Calculated properties

According to HSE06, ScAsS [P4/nmm, no. 129] (remark: without LO-TO splitting) has a maximum zone-center phonon frequency (no LO-TO splitting) of 285 cm^-1.
According to PBEsol, molybdenum phosphide (MoP2) [Cmc21, no. 36] (-0.5% uniaxial strain along [100]) has a computed band gap of 0.0 eV. When unstrained MoP2 (orthorhombic Cmc21) is measured, the band gap is 0 eV (metallic, no gap).
At the PBEsol level, lithium nitride (LiN3) [R-3m, no. 166] (remark: without LO-TO splitting) shows a maximum zone-center phonon frequency (no LO-TO splitting) of 2239 cm^-1. When LiN3 (C2/m) is measured, the highest zone-centre phonon is 2092 cm⁻¹ (infrared-active asymmetric azide stretch).
At the optB88-vdW level, ordered Mg0.75Cd0.25Te [P-43m, no. 215] shows a volume per atom of 35 A^3/atom.